At the r2SCAN+rVV10 level, orthorhombic AcLuSe3 (Cmcm) shows an atomic volume of 27.6 Å³ per atom.
According to r2SCAN+D3(BJ)-ATM, Mg2H2O3 (P-3m1) (-1% uniaxial strain along [11-20]) has an atomic volume of 8.3 Å³ per atom.
At the DFT-LDA level, cubic Ag2LaCu (F-43m) shows an atomic volume of 19.7 Å³ per atom.
At the GGA-PBEsol level, tetragonal YRu2Ga2C (P4/mmm) shows an atomic volume of 15.0 Å³ per atom.
According to PET-MAD-S 1.6 (machine-learned potential), In4P3Sb (R3m) has an atomic volume of 27.8 Å³ per atom.
At the PET-OMAD-S (machine-learned potential) level, tetragonal Sc2S (I4/mmm) shows an atomic volume of 16.9 Å³ per atom.
According to r2SCAN meta-GGA, rhombohedral ordered Cd0.75Hg0.25Te (R3m) has an atomic volume of 35.3 Å³ per atom.
According to r2SCAN meta-GGA, tetragonal Mg5CdPt4Au2 (I4/mmm) has an atomic volume of 16.4 Å³ per atom.
At the BEEF-vdW level, monoclinic Ti3Se2S4 (C2/m) (under an applied pressure of 1 GPa) shows an atomic volume of 20.7 Å³ per atom.
According to GGA-PBEsol, tetragonal Y3CoZn2 (P4/mmm) has an atomic volume of 20.5 Å³ per atom.
At the HISS level, Y2RuSi (Amm2) shows an atomic volume of 21.7 Å³ per atom.
According to HSE12, orthorhombic La2PtAuZn4 (Amm2) has an atomic volume of 20.7 Å³ per atom.
According to GGA-PBEsol, ZnPtAl5 (P4/mmm) has an atomic volume of 16.6 Å³ per atom.
According to r2SCAN meta-GGA, tetragonal KHBr2 (I4/mcm) has an atomic volume of 27.7 Å³ per atom.
At the vdW-DF-cx level, trigonal HfV3Ga2C2 (P3m1) shows an atomic volume of 12.7 Å³ per atom.
According to GGA-PBEsol, rhombohedral In2PbBr6 (R3) has an atomic volume of 32.7 Å³ per atom.
According to r2SCAN meta-GGA, tetragonal CuAgMnSnSe4 (I-4) has an atomic volume of 25.3 Å³ per atom.
At the HSE06 hybrid DFT level, orthorhombic ZrTi2Nb6 (Fmmm) shows an atomic volume of 18.3 Å³ per atom.
According to r2SCAN meta-GGA, cubic Ca6Si2O (Fm-3m) has an atomic volume of 24.2 Å³ per atom.
According to GGA-PBEsol, tetragonal Sc2Zr2CoNiZn2 (I4mm) has an atomic volume of 16.6 Å³ per atom.
According to r2SCAN meta-GGA, trigonal Ru2CuAl9 (P-3m1) has an atomic volume of 14.3 Å³ per atom.
According to GGA-PBEsol, Mg3Cd5C4 (P-43m) has an atomic volume of 14.9 Å³ per atom.
According to HSE06 hybrid DFT, CuSO4 (I-4) has an atomic volume of 13.5 Å³ per atom. In the lab, CuSO4 (Pnma) shows a volume of 11.27 Å³/atom (100 K, diffraction).
At the rVV10 level, triclinic LuAlBr2Cl4 (P1) shows an atomic volume of 27.1 Å³ per atom.
According to DFT-LDA, Au2Ga (P63/mmc) has an atomic volume of 18.3 Å³ per atom. Measurements on Au2Ga (Cmc21) find a volume of 16.81 Å³/atom (diffraction).
At the PET-MAD-S 1.6 (machine-learned potential) level, tetragonal SrSeO4 (strontium selenate) (I4_1/a) ((001)-plane biaxial strain: -2.25%) shows an atomic volume of 13.5 Å³ per atom. When unstrained SrSeO4 (P21/c) is measured, the volume is 14.52 Å³/atom (diffraction).
At the SG4 level, TiPtAg (P4/nmm) shows an atomic volume of 15.9 Å³ per atom.
According to HSE06 hybrid DFT, Hf2SnN (R-3m) has an atomic volume of 16.8 Å³ per atom.
At the TPSS level, AlB2-type hafnium diboride (-3% [11-20] uniaxial strain) shows an atomic volume of 9.6 Å³ per atom. In experiments on unstrained HfB2 (P6/mmm), the volume is 9.90 Å³/atom (diffraction).
At the WC level, MoWGe4 (Cmmm) (at 6 GPa) shows an atomic volume of 14.5 Å³ per atom.
At the r2SCAN+rVV10 level, rhombohedral La2CoNiO6 (R-3) shows an atomic volume of 11.2 Å³ per atom.
According to GGA-PBEsol, tetragonal Ti2SiGeO8 (I-4m2) has an atomic volume of 10.1 Å³ per atom.